Calculated properties

Formula  Space group  Case  experimental value  Method  Remark  Result
antimony(III) selenide  -  substitutional iodine on the selenium site (ISe) (site 1 of 3) in a sheet, 5.56% I  -  LDA  -  total magnetization of the cell 0.997 μ_B; highest spin moment of any atom 0.238 μ_B
rhombohedral BiSbSeTe2  R3m, No. 160  two-dimensional structure, 1 layer  -  PBE0@PBE  doubtful  ionization energy 5.62 eV
hexagonal MoSiC2  P6_3mc, No. 186  neutral molybdenum vacancy (VMo), 32-atom cell  -  PBEsol  -  D(E) averaged from about 0.4 eV below to about 0.4 eV above E_F 0.372 states/eV per atom
SrNbO3  C2/m  -  -  LDA  -  length of lattice vector a 7.907 Å; b 7.911 Å; unit-cell edge length c 4.015 Å
rutile WO2  P42/mnm  (100) surface, 9.9 Å film  WO2 (P21/c): work function 4.95 eV  BLYP  -  E_vac − E_F 5.66 eV
Sr4Fe2NiPtO12  I4/mmm  -  -  PBE+U  -  D(E) averaged from about 0.4 eV below to about 0.4 eV above E_F 0.422 states/eV per atom; near-E_F spin polarization -4.39 %; highest spin moment of any atom 3.613 μ_B
(010)-oriented orthorhombic Ta2NbCN2 surface  Amm2, No. 38  18.3 Å film  -  r²SCAN+rVV10  doubtful: it includes the strain energy of another functional's geometry  E_surf 3.69 J/m^2
tetragonal TaNb2C3  I4/mmm, No. 139  neutral antisite carbon on the niobium sublattice (CNb), 30-atom cell  -  PBE  -  D(E) averaged from about 0.4 eV below to about 0.4 eV above E_F 0.307 states/eV per atom
NbSSe  -  two-dimensional structure, under +1% of biaxial strain in its plane  -  r2SCAN  doubtful  E_vac − E_F 5.81 eV
(001)-oriented FeB-type titanium monosilicide surface  -  9.9 Å film  -  PBEsol  doubtful: it includes the strain energy of another functional's geometry  E_surf 2.70 J/m^2
palmierite-type Ba3Nb2O8  R-3m, No. 166  -  -  PBEsol  -  E_f -2.97 eV atom⁻¹
monoclinic CdGeZn2Sn2O8  C2/m, No. 12  -  -  r2SCAN  doubtful: it includes the strain energy of another functional's geometry  E_f -1.51 eV atom⁻¹
CdZnSSe  P3m1  (11-20) surface, 6.1 Å film  Cd0.5Zn0.5S0.5Se0.5 (wurtzite, P63mc): band gap 2.43 eV (film, 300 K, optical transmission)  PBEsol  -  calculated minimum direct band gap 2.100 eV
(001)-oriented cubic sodium tetrathioantimonate surface  -  10.7 Å film  -  PET-OMAD-S+D3(BJ) (machine-learned potential)  -  E_surf 0.51 J/m^2
MnCoSn2O6  R3  -  -  PET-OMat-S (machine-learned potential)  not the ground state  volume 12.0 Å3/atom
rhombohedral CrGaO3  R3c, No. 161  substitutional germanium on the gallium site (GeGa), 12.5% Ge  -  r2SCAN  -  total magnetization of the cell 25 μ_B; highest spin moment of any atom 3.078 μ_B
(001)-oriented monoclinic zirconium(IV) sulfide surface  P2_1/c, No. 14  9.3 Å film  ZrS2 (P-3m1): ionisation energy 6.9 eV (single crystal, (001) face, photoemission threshold)  r2SCAN  -  ionization energy 5.57 eV
rhombohedral InCu3O2  R-3m, No. 166  substitutional cadmium on the indium site (CdIn), 1 in 4  -  PBEsol  -  ΔE_sub 0.45 eV
cubic CsKAgSbCl6  F-43m, No. 216  -  -  PBE+D3  -  calculated energy gap 1.29 eV
triclinic SnSiGe2  P1, No. 1  neutral silicon vacancy (VSi) (site 3 of 3), 24-atom cell, from the pure elements  -  rev-vdW-DF2  doubtful  energy of formation 0.84 eV
(11-20)-oriented trigonal CdHg2SeTe2 surface  P3m1, No. 156  4.6 Å film  -  PBE  -  electron affinity χ 3.82 eV
(11-20)-oriented wurtzite magnesium telluride surface  -  13.8 Å film  bulk MgTe (β, wurtzite, P63mc): band gap 3.49 eV (direct)  HSE06  -  calculated minimum direct band gap 3.410 eV
Li5Sn2  R-3m  (0001) surface, 19.8 Å film  -  PBE  -  E_surf 0.72 J/m^2
β-Si3N4  P63/m  (0001) surface, 4.4 Å film  Si3N4 (phase not stated): mean surface energy 1.8 J/m² (clean powder)  LDA  doubtful: it includes the strain energy of another functional's geometry  E_surf 3.26 J/m^2
trigonal In6AsSb5  P3m1, No. 156  neutral antisite antimony on the indium sublattice (SbIn) (site 6 of 6), 36-atom cell, from the pure elements  -  LDA  doubtful: it includes the strain energy of another functional's geometry  energy of formation 1.39 eV
tetragonal Ca2SnGe2  P4/mbm, No. 127  neutral calcium vacancy (VCa), 30-atom cell, from the pure elements  -  SevenNet-l3i5 (machine-learned potential)  -  energy of formation 2.23 eV
TiSi4C5  R3m  P substituting for Si (site 2 of 4), 1 in 16  -  PET-OMat-S (machine-learned potential)  -  ΔE_sub 0.48 eV
cubic Li3Pb  Fm-3m, No. 225  substitutional bismuth on the lead site (BiPb), 1 in 8  -  PBEsol  -  length of lattice vector a 6.610 Å; average distance from the dopant site to its 8 nearest neighbors 2.862 Å; change in cell volume per atom 0.209 %
sellaite (magnesium difluoride)  -  (100) face, 9.4 Å film  -  HSE06@PBE  -  electron affinity χ 2.76 eV
(110)-oriented tetragonal germanium oxide surface  -  15.6 Å film  -  r2SCAN  -  average nearest-neighbor distance ⟨d_NN⟩ 1.851 Å; slab thickness between the outermost nuclei 15.00 Å; closest atom–atom distance 1.789 Å
(100)-oriented orthorhombic Ga2AlSb3 surface  Imm2, No. 44  6.5 Å film  -  PBEsol  -  average nearest-neighbor distance ⟨d_NN⟩ 2.651 Å; slab thickness between the outermost nuclei 4.900 Å; closest atom–atom distance 2.640 Å
Ru  Fm-3m  (001) surface, 13.1 Å film  Ru (P63/mmc): work function 5.52 eV ((001) face)  PBE  -  E_vac − E_F 4.64 eV